Simulation summary

Q: What does PBE+D3(BJ) give for Cd2 Se1 Te1 in R3m, #160 ((0001)-plane biaxial strain: +1%)?
A: The frequency of the lowest Γ-point optical mode (negative values denote imaginary frequencies) is 27.94 cm^-1.

Q: What does HSE06@PBE give for Hf1 O5 W1 in Pmn21, #31?
A: The theoretical minimum direct energy gap is 2.505 eV.

Task: estimate the GGA-PBEsol result for cubic cesium lead trifluoride in Pm-3m, #221.
Answer: heat of formation -2.49 eV per atom

When PbTe (Fm-3m) at ambient pressure is measured, the density is 8.16 g/cm³ (given as specific gravity). When PbTe (rocksalt, Fm-3m) at ambient pressure is measured, a = 6.462 Å (300 K).
Q: What does GGA-PBEsol give for rock-salt PbTe in Fm-3m (at 6 GPa)?
A: The a-axis lattice constant is 6.222 Å, the density ρ is 9.232 g cm⁻³, the mean NN distance is 3.111 Å, the shortest Pb–neighbor distance in the first coordination shell is 3.111 Å, the d_max from Pb to its first coordination shell is 3.111 Å and the ΔV/V0 is -9.970 %.

Measurements on ZrN (Fm-3m) find a shear modulus of 159 GPa (NaCl type), a Young's modulus of 510 GPa (fcc), a C11 of 471 GPa (295 K, neutron scattering) and a C12 of 88 GPa (295 K, neutron scattering).
Task: estimate the revPBE result for rock-salt ZrN in Fm-3m.
Answer: D(E) averaged from about 0.2 eV below to about 0.2 eV above EF 0.343 states/eV per atom, Fermi velocity averaged over the Fermi surface 9.964 10⁵ m/s, GH 148.1 GPa, modulus of elasticity (Hill average) 369.1 GPa, C11 512.6 GPa and C12 107.0 GPa

Task: estimate the GGA-PBEsol result for Nb5CN4 in P-6m2 (at 3 GPa).
Answer: a-axis lattice constant 2.942 Å, c lattice constant 14.22 Å, density ρ 8.299 g cm⁻³, mean NN distance 2.203 Å, shortest N–neighbor distance in the first coordination shell 2.192 Å and d_max from N to its first coordination shell 2.245 Å

Q: What does LDA give for 1T-PtSe2 in P-3m1 (remark: doubtful)?
A: The Fermi velocity averaged over the Fermi surface is 4.372 10⁵ m/s.

Task: estimate the GGA-PBEsol result for Fe3 Ni5 in Pm, #6.
Answer: theoretical band gap 0.00 eV

Q: What does PET-MAD-S 1.6 (machine-learned potential) give for In1 N3 Sc2 in P-3m1, #164 ((0001)-plane biaxial strain: -1.2%) (remark: without LO-TO splitting)?
A: The maximum zone-center phonon frequency (no LO-TO splitting) is 668 cm^-1.

Task: estimate the SevenNet-0 (machine-learned potential) result for LaBiGa2O6 in P4/mmm.
Answer: K0 174 GPa

Q: What does HSE give for a sheet of MgGeI4?
A: The theoretical minimum direct energy gap is 3.299 eV.

Task: estimate the HSE06@PBE result for Mo2 Se7 Te1 W2 in Cm, #8 ((100)-plane biaxial strain: +0.75%).
Answer: theoretical band gap 1.30 eV